DFT results

Bi1 Ga4 Sb3 in Cm, monoclinic, Cm configuration, 46% heteroatomic pairs by PET-OMat-S+D3(BJ) (machine-learned potential) => bulk modulus 47 GPa
B2 MgY in Pm-3m by PBE => bulk modulus 42 GPa [expt.: bulk modulus = 42 GPa (Voigt average from measured stiffnesses)]
Al1 Hf3 Nb1 Si3 in Pm, monoclinic by PET-OMAD-S (machine-learned potential) => bulk modulus 143 GPa
marcasite-type iron diselenide by PBE => bulk modulus 125 GPa [expt.: bulk modulus = 114.1 GPa (marcasite type (ferroselite), single crystal, 298 K, third-order Birch-Murnaghan fit, pressure derivative fixed at 4.6, X-ray diffraction under pressure)]
magnesium diselenite in C2/c, monoclinic by PBEsol => bulk modulus 48 GPa
Co in Fm-3m by PBEsol => bulk modulus 229 GPa [expt.: bulk modulus = 182 GPa (300 K)]
cubic perovskite strontium zirconium oxide by LDA => bulk modulus 176 GPa [expt.: SrZrO3 (Pnma): bulk modulus = 157 GPa (powder, quoted from McKnight et al. and Knight and Bull)]
Ge1 Te2 Zn1 in R-3m, rhombohedral by LDA => bulk modulus 63 GPa
B1 In1 N2 in P-4m2, tetragonal by PET-OMAD-S (machine-learned potential) => bulk modulus 213 GPa
Al3 Co2 Cu3 in P-6m2, hexagonal by SevenNet-l3i5 (machine-learned potential) => bulk modulus 128 GPa
Al2 Bi3 In2 P1 in Pmm2, orthorhombic by PBEsol => bulk modulus 45 GPa
stannic bromide in P-43m, cubic by rev-vdW-DF2 => bulk modulus 6 GPa